Computed values

SrPdGe3 (I4mm, no. 107) was studied in DFT (r2SCAN), where its formation energy equals -0.56 eV atom⁻¹. Within DFT (r2SCAN), Re2O5N (P4/mmm, no. 123) is found to have a total magnetic moment per atom of 0.00 Bohr magnetons per atom. KPd3Bi2Te2 (P-3m1) was studied in r2SCAN+rVV10, from the Fermi surface, where its mean intraband plasma frequency equals 2.80 eV. Within DFT (r2SCAN), KNbO3 (R-3) is found to have a r2SCAN high-frequency relative permittivity of 3.54. As measured, KNbO3 (Amm2) has an electronic permittivity of 4.69. Cr2IrB2 (P4/mbm, no. 127) was studied in DFT (PBEsol), where its V/N equals 9.7 Å³ per atom. AgBiSeS (Pmn21) was studied in hybrid DFT (HSE06), where its theoretical band gap Eg equals 0.98 eV. LaOs2GeSi (P4/nmm, no. 129) was studied in r2SCAN+rVV10, where its volumetric mass density equals 11.33 g/cm3, its ΔE vs. competing phases equals 29 meV/atom, its cohesive energy (E_coh) equals 6.67 eV atom⁻¹ and its density of states at the Fermi level equals 0.44 per eV per atom. Within DFT (r2SCAN), Y3Ir2 (R-3) is found to have a formation energy of -0.82 eV atom⁻¹. Within DFT (r2SCAN), BaHf2S4 (P2/m, no. 10) is found to have a volumetric mass density of 6.01 g/cm3, a ΔE vs. competing phases of 85 meV/atom, a cohesive energy (E_coh) of 5.72 eV atom⁻¹ and a density of states at the Fermi level of 0.36 per eV per atom. MoO3·H2O (Cc) was studied in r2SCAN+D4, where its total magnetic moment per atom equals 0.00 Bohr magnetons per atom. Be2ZnP2 (P-3m1, no. 164) was studied in DFT (r2SCAN), where its V/N equals 13.6 Å³ per atom. RbBr5 (P6_3/mmc, no. 194) was studied in DFT (r2SCAN), where its r2SCAN high-frequency relative permittivity equals 6.40. Hg3BO3 (R-3c, no. 167) was studied in DFT (r2SCAN), where its formation energy equals -1.06 eV atom⁻¹. delafossite AgTaN2 was studied in r2SCAN+rVV10, where its volumetric mass density equals 9.87 g/cm3, its ΔE vs. competing phases equals 225 meV/atom and its cohesive energy (E_coh) equals 5.93 eV atom⁻¹. Within DFT (PBE), ZrBe2Ge2 (I4/mmm, no. 139) is found to have a total magnetic moment per atom of 0.00 Bohr magnetons per atom. CdAs2O6 (P-31m, no. 162) was studied in DFT (r2SCAN), where its V/N equals 11.1 Å³ per atom. Measurements on CdAs2O6 (P-31m) find a volume of 10.91 Å³/atom (293 K, diffraction). Li4CoAl3O8 (R-3m, no. 166) was studied in DFT (r2SCAN), where its formation energy equals -2.66 eV atom⁻¹. Within DFT (r2SCAN), BaTi2SnO6 (R3m, no. 160) is found to have a total magnetic moment per atom of 0.00 Bohr magnetons per atom. Tl2TiCl6 (Fm-3m, no. 225) was studied in r2SCAN+rVV10, where its V/N equals 25.4 Å³ per atom. RbB5C (Pm) was studied in an optimally tuned hybrid (PBE-based), where its tuned amount of Fock exchange in the short range equals 24.7 % and its spread Ω of the Wannier function used in the optimal tuning equals 1.87 Å². Within DFT (r2SCAN), antiperovskite Mn3ZnN is found to have a volumetric mass density of 6.59 g/cm3. gamma-TeO2 was studied in r2SCAN, static, by perturbation theory, where its powder-averaged static SHG coefficient equals 0.58 pm/V and its maximum co-polarised NLO coefficient d in the static limit equals 0.79 pm/V. Within DFT (PBEsol), Li3Ge (Fm-3m, no. 225) (wavelength: 555, thickness: 10) is found to have a smallest principal plasma frequency ħω_p of 5.96 eV, a ratio of the second-largest to the largest principal plasma energy of 1, a transparency bandwidth above the lowest plasmon energy of 0.75 eV, a 555 nm reflectivity of 4 %, a plasmonic quality factor −ε1/ε2 at 555 nm of 0.00 and a color coordinate L* of 54. Within r2SCAN+D4, LaBiOSe2 (P4/nmm, no. 129) is found to have a total magnetic moment per atom of 0.00 Bohr magnetons per atom. orthorhombic SnSe (Pnma, no. 62) was studied in DFT (r2SCAN), where its total magnetic moment per atom equals 0.00 Bohr magnetons per atom. Hf3Ta2Ga3H (P6_3/mcm, no. 193) was studied in DFT (r2SCAN), where its volumetric mass density equals 12.58 g/cm3, its ΔE vs. competing phases equals 15 meV/atom, its cohesive energy (E_coh) equals 5.60 eV atom⁻¹ and its density of states at the Fermi level equals 0.29 per eV per atom. Hg3Te2Cl2 (I2_13, no. 199) was studied in r2SCAN+rVV10, where its formation energy equals -0.55 eV atom⁻¹. Pb3GeBr8 (R-3m) was studied in vdW-DF3-opt2, where its volumetric mass density equals 5.53 g/cm3 and its ΔE vs. competing phases equals 37 meV/atom. Within DFT (r2SCAN), CuBe2GaSe4 (I-4, no. 82) is found to have a formation energy of -0.74 eV atom⁻¹. ZrCoSn (P-62m, no. 189) was studied in r2SCAN+rVV10, where its total magnetic moment per atom equals 0.00 Bohr magnetons per atom. rhombohedral perovskite LaAlO3 was studied in r2SCAN, of the electrons alone, at long wavelengths, where its refractive index n equals 2.097 and its Δn equals 0.012. When it is measured, the refractive index is 2 (single crystal, at 611 nm). Within r2SCAN with independent particles and r2SCAN's gap, BaMgBiH (P3m1, no. 156) is found to have an IPA optical dielectric constant of 8.95 and a polarization anisotropy of the absorption onset of 0.17 eV.